PET-MAD-S 1.6 (machine-learned potential) gives ordered Ge0.1Si0.9 (Cm) a bulk elastic modulus of 86 GPa.
Experimentally, HfO2 (phase not stated) has a band gap of 5.65 eV (300 K). HSE06@PBE predicts that hafnia (Pbca) has a calculated band-gap energy of 5.87 eV.
PBEsol predicts that N-site O in In2NAs (P3m1) (1-in-9 replacement) has a substitution energy of -2.37 eV.
LDA predicts that GeBiSbTe4 (R3m) has an atomic volume of 30.4 Å^3/atom.
HSEsol gives the (11-20) surface plane of Cd3Se2Te (P3m1) (slab thickness = 4.4 Å) an ionization potential (IP) of 6.17 eV.
PBEsol predicts that neutral antisite As on the In sublattice (site 1 of 3) in In6P3As2Sb (P-4m2) (24-atom host supercell) has a calculated energy separation between the highest filled and lowest empty states of 0.000 eV.
In the lab, YbO (Fm-3m) shows a volume of 14.35 Å³/atom (diffraction). revTPSS predicts that YbO (Fm-3m) has an atomic volume of 12.9 Å^3/atom.
HSE06@PBE predicts that GaAlSbAs (Pm) has a calculated band-gap energy of 0.81 eV.
Measurements on BaF2 (phase not stated) find a surface energy of 0.28 J/m² (78 K). PET-OMAD-S (machine-learned potential) gives the (001) surface plane of PbCl2-type barium fluoride (slab thickness = 16.0 Å) a surface energy per unit area of 0.44 J/m².
GFN1-xTB (tight binding) gives N substituting for S (site 4 of 4) in WMo2ReS8 (Imm2) (6.25% N) (remark: doubtful: it relaxed to a cell whose proportions differ from the given one's by over 8%) an average DOS within approximately ±0.4 eV of the Fermi level of 0.185 states/eV per atom.
revTPSS predicts that a neutral P-on-Ga antisite (site 2 of 4) in Ga4Al2N3P3 (P3m1) (36-atom cell) has a calculated energy separation between the highest filled and lowest empty states of 0.000 eV.
HSE06 predicts that Sb substituting for P in a sheet of P (under +0.8% of biaxial strain in its plane, 6.25% Sb) (remark: doubtful) has a CBM depth below vacuum of 3.73 eV.
PBE gives Sr2TiRuO6 (P4/mmm) a unit cell dimension a of 3.931 Å, a c of 7.948 Å, a ρ_calc of 5.680 g/cm3, an avg. NN distance rNN of 2.123 Å and a mean bond length at the Sr site for 12-fold coordination of 2.790 Å.
PBEsol gives the (001) surface plane of YSc4N5 (I4/m) (slab thickness = 6.8 Å) (remark: doubtful: the gap is so narrow that the bands may be crossed or inverted) a calculated smallest direct gap of 0.121 eV.
PBEsol predicts that fluorite-type platinum dialuminide (Fm-3m) has an average DOS within approximately ±0.4 eV of the Fermi level of 0.395 states/eV per atom.
PBEsol predicts that Li4CoCuIn2 (R3m) has a unit cell dimension a of 4.345 Å and a c of 21.51 Å.
PET-MAD-S 1.6 (machine-learned potential) predicts that Ga-site Sn (site 2 of 3) in ordered In0.5Ga0.5N (Cm) (1-in-9 replacement) has a substitution energy of 0.96 eV.
PBEsol gives the (11-20) surface of TaNbC2 (R-3m) (7.9 Å film) a work function Φ of 3.99 eV.
PET-OMAD-S (machine-learned potential) predicts that a 2D form of BiSb3Se2Te3S has a mixing energy relative to isostructural BiSb3Se2Te4 and BiSb3Se2S4 sheets of 7.957 meV atom⁻¹.
PBE+D3(BJ) gives a 2D form of HfTaSe4 (C2/m) (2-layer slab) (remark: doubtful) an average DOS within approximately ±0.2 eV of the Fermi level of 0.383 states/eV per atom.
PBEsol gives a neutral Al-site vacancy (site 1 of 2) in Al3BN4 (P-42m) (32-atom supercell at +2.4% (001) epitaxial strain) a mean outward displacement of first-shell atoms from the defect site of 0.183 Å and a largest host-atom relaxation distance of 0.204 Å.
r²SCAN gives the (001) surface of Ti2WSi6 (C222) (12.9 Å film) an average DOS within approximately ±0.2 eV of the Fermi level of 0.573 states/eV per atom.
LAK predicts that the (111) surface of Cs2GeCl6 (Fm-3m) (17.1 Å film) has a CBM depth below vacuum of 4.10 eV.
PET-OMat-S (machine-learned potential) predicts that a neutral N-site vacancy (next to 1 Al and 3 Ga) in ordered Ga0.5Al0.5N (P3m1) (36-atom cell, μi = μi(pure element)) has an E_f of 3.12 eV.